Computed values

We ran a learned potential, Reuss's bound at 300 K, on a structure that the potential relaxed and DFT didn't on Tb₂RuIn [Fm-3m] and found that its Reuss bulk modulus at 300 K by a learned potential is 88.5 GPa.
When Zr₅Ir₃B [P6₃/mcm] is calculated with a learned potential, Reuss's bound at 300 K, on a structure that the potential relaxed and DFT didn't, the Reuss bulk modulus at 300 K by a learned potential is 172.2 GPa.
When skutterudite SrRu₄Sb₁₂ is calculated with a learned potential, Reuss's bound at 300 K, on a structure that the potential relaxed and DFT didn't, the Reuss bulk modulus at 300 K by a learned potential is 101.1 GPa.
We ran a learned potential, Reuss's bound at 300 K, on a structure that the potential relaxed and DFT didn't on Zr₅CuPb₃ [P6₃/mcm] and found that its Reuss bulk modulus at 300 K by a learned potential is 111.5 GPa.
We ran PET-OMat, Reuss's bound at 300 K (on a structure that the potential relaxed and DFT didn't) on NiAs₂O₆ [P-31m] and found that its Reuss bulk modulus at 300 K by a learned potential is 127 GPa.
We ran a learned potential, Reuss's bound at 300 K, on a structure that the potential relaxed and DFT didn't on Pd₂Al [Pnma] and found that its Reuss bulk modulus at 300 K by a learned potential is 169.5 GPa.
We ran PET-OMAD, Reuss's bound at 300 K (on a structure that the potential relaxed and DFT didn't) on Hf₆CoBi₂ [P-62m] and found that its Reuss bulk modulus at 300 K by a learned potential is 88 GPa.
We ran PET-OMAD, Reuss's bound at 300 K (on a structure that the potential relaxed and DFT didn't) on Heusler ScNi2Sn [Fm-3m] and found that its Reuss bulk modulus at 300 K by a learned potential is 126 GPa.
When Y₃MgRh₄ [Im-3m] is calculated with a learned potential, Reuss's bound at 300 K, on a structure that the potential relaxed and DFT didn't, the Reuss bulk modulus at 300 K by a learned potential is 114.2 GPa.
We ran a learned potential, Reuss's bound at 300 K, on a structure that the potential relaxed and DFT didn't on Hf5Ga3H [P63/mcm] and found that its Reuss bulk modulus at 300 K by a learned potential is 124.3 GPa.
When Dy₄Pd₅Bi₄ [P-43m] is calculated with a learned potential, Reuss's bound at 300 K, on a structure that the potential relaxed and DFT didn't, the Reuss bulk modulus at 300 K by a learned potential is 89.4 GPa.
We ran a learned potential, Reuss's bound at 300 K, on a structure that the potential relaxed and DFT didn't on Mg₂Pd₅CdBi₂ [R3m] and found that its Reuss bulk modulus at 300 K by a learned potential is 104.7 GPa.
When monoclinic LiMnO2 [C2/m] is calculated with a learned potential, Reuss's bound at 300 K, on a structure that the potential relaxed and DFT didn't, the Reuss bulk modulus at 300 K by a learned potential is 91.2 GPa.
When NaBaLaCl₆ [P3] is calculated with a learned potential, Reuss's bound at 300 K, on a structure that the potential relaxed and DFT didn't, the Reuss bulk modulus at 300 K by a learned potential is 35.3 GPa.
When YZrSb [I4/mmm] is calculated with PET-OMat, Reuss's bound at 300 K (on a structure that the potential relaxed and DFT didn't), the Reuss bulk modulus at 300 K by a learned potential is 77 GPa.
When MgNi₄O₅ [I4/m] is calculated with PET-OMat, Reuss's bound at 300 K (on a structure that the potential relaxed and DFT didn't), the Reuss bulk modulus at 300 K by a learned potential is 177 GPa.
When Cu₃Ge₄As₇ [R3] is calculated with a learned potential, Reuss's bound at 300 K, on a structure that the potential relaxed and DFT didn't, the Reuss bulk modulus at 300 K by a learned potential is 76 GPa.
When Pt₂AlTaO₈ [Imm2] is calculated with a learned potential, Reuss's bound at 300 K, on a structure that the potential relaxed and DFT didn't, the Reuss bulk modulus at 300 K by a learned potential is 246.9 GPa.
When Ni₃Tl₂S₂ [R-3m] is calculated with PET-OMat, Reuss's bound at 300 K (on a structure that the potential relaxed and DFT didn't), the Reuss bulk modulus at 300 K by a learned potential is 37 GPa.
We ran PET-OMat, Reuss's bound at 300 K (on a structure that the potential relaxed and DFT didn't) on Li₂UF₆ [P321] and found that its Reuss bulk modulus at 300 K by a learned potential is 44 GPa.
We ran PET-MAD, Reuss's bound at 300 K, on a structure that the potential relaxed and DFT didn't on Pa₂Rh₃Pd₃ [Im-3m] and found that its Reuss bulk modulus at 300 K by a learned potential is 201.2 GPa.
We ran PET-MAD, Reuss's bound at 300 K (on a structure that the potential relaxed and DFT didn't) on LaOsPO [P4/nmm] and found that its Reuss bulk modulus at 300 K by a learned potential is 109 GPa.
When anatase TiO₂ [I4₁/amd] is calculated with PET-OMAD, Reuss's bound at 300 K (on a structure that the potential relaxed and DFT didn't), the Reuss bulk modulus at 300 K by a learned potential is 163 GPa. As measured, it has a bulk modulus of 179 GPa (anatase, K' refined as 4.5, high-pressure X-ray diffraction).
When MgZn₂ [P6/mmm] is calculated with a learned potential, Reuss's bound at 300 K, on a structure that the potential relaxed and DFT didn't, the Reuss bulk modulus at 300 K by a learned potential is 51.5 GPa. Experiment gives MgZn2 (P63/mmc) a bulk modulus of 60.2 GPa (single crystal, Hill average of measured single-crystal elastic constants).